Calculated properties

Bi2 Ta1 Ti8 (C2/m, No. 12) / r2SCAN / magnetization M 0.00 μB per atom
Rh2ZnGe (Fm-3m) / r2SCAN / elastic modulus c11 293 GPa / elastic modulus c12 166 GPa / elastic modulus c44 68.5 GPa
Nb1 Se10 Ta4 (R3m, No. 160) / r2SCAN+rVV10 / Ta spin moment magnitude (with SOC) 0.35 μB / Nb spin moment magnitude (with SOC) 0.56 μB / total spin magnetization with SOC 3.64 μB per formula unit
C6H4Br2S3 (P21/c) / r2SCAN+rVV10 / average volume per atom 15.1 Å³/atom; vs experiment: volume = 15.50 Å³/atom (120 K, diffraction)